| crystal | space group | case | method | remark | result | experimental value |
|---|---|---|---|---|---|---|
| LiPt | P-6m2, #187 | - | DFT-PBE | - | lowest zone-center optical phonon frequency (negative if imaginary) 198.2 cm^-1 | - |
| ZB gallium arsenide | - | - | DFT (LDA) | - | average volume per atom 22.3 Å³ per atom | volume = 22.59 Å³/atom (diffraction) |
| SiSn | P3m1 | - | DFT-PBEsol | - | θ_D from the mean sound velocity 319.8 K | - |
| fcc platinum | - | - | BLYP | - | θ_D from the mean sound velocity 169.2 K | Debye temperature = 240 K (calorimetric, low-temperature limit) |
| NbMo2CN2 | P-6m2, #187 | - | DFT-PBEsol | - | density of electronic states g(E) within roughly 0.2 eV on either side of the Fermi level 0.292 states/eV per atom; modulus of rigidity (Hill average) 244.6 GPa; Young's modulus (Voigt–Reuss–Hill average) 600.1 GPa; single-crystal elastic constant C11 670.2 GPa; single-crystal elastic constant C12 190.0 GPa; single-crystal elastic constant C13 186.2 GPa | - |
| Ge3Si | P3m1, #156 | under biaxial strain of -4.5% in the (0001) plane | DFT-r2SCAN | doubtful: the gap is so narrow that the bands may be crossed or inverted | calculated smallest direct gap 0.574 eV | - |
| Cu3Sn | Pm-3m, #221 | - | DFT-PBEsol | - | density ρ 9.273 g cm⁻³; average nearest-neighbor distance 2.696 angstrom; lattice constant a 3.812 angstrom; ⟨d_NN⟩ (Cu site, 12-fold coordination) 2.696 angstrom | Cu3Sn (orthorhombic Cu3Ti type, Pmmn): density = 8.9 g/cm³ |
| WC-type molybdenum phosphide | - | - | DFT-r2SCAN | - | 300 K lattice-scattering resistivity in the basal plane 12.53 uOhm cm; phonon contribution to the c-axis resistivity at 300 K 9.103 uOhm cm; electron-phonon mass enhancement parameter λ 0.278; average distance an electron travels between collisions at 300 K 10.64 nm | - |
| titanium | P6/mmm, #191 | under biaxial strain of -1.5% in the (0001) plane | DFT-PBEsol | - | density of electronic states g(E) within roughly 0.2 eV on either side of the Fermi level 0.945 states/eV per atom; average electron speed at the Fermi level 2.546 10⁵ m/s; free-carrier plasma energy averaged over all directions 3.651 eV; Drude plasma frequency for light polarized in the basal plane 3.665 eV; Drude plasma energy ħω_p along the c axis 3.623 eV; direction-averaged resistivity scaling figure of merit (ρ_0λ) 12.10 10⁻¹⁶ Ω m² | unstrained Ti (P63/mmc): plasma energy = 2.52 eV (Drude fit by eye to infrared optical constants) |
| beta-mercury sulfide | - | - | TPSS | - | calculated energy gap 0.00 eV | HgS (F-43m): optical gap = 0.54 eV (film, absorption edge from transmission and reflection) |
| nickeline (nickel arsenide) | - | ε_biax = +2% in the (0001) plane, all other strains zero | DFT (LDA) | doubtful | average electron speed at the Fermi level 5.206 10⁵ m/s | - |
| MoVC2 | R-3m | - | SCAN | doubtful: it includes the strain energy of another functional's geometry | formation energy per atom -0.19 eV/atom | - |
| SrPd2P2 | Fmmm, #69 | - | AM05 | - | density of electronic states g(E) within roughly 0.4 eV on either side of the Fermi level 0.376 states/eV per atom | - |
| fcc iridium | Fm-3m, #225 | under biaxial strain of +3% in the (001) plane | PET-MAD-S 1.6 (machine-learned potential) | - | average volume per atom 14.8 Å³ per atom | unstrained Ir (Fm-3m): volume = 14.15 Å³/atom (diffraction) |
| AgCuSb2 | P-3m1, #164 | - | DFT-r2SCAN | - | basal-plane resistivity scaling figure of merit (ρ_0λ) 10.36 10⁻¹⁶ Ω m² | - |
| rocksalt sodium bromide | Fm-3m, #225 | - | DFT-PBE | - | m_e* 0.32 m_e | - |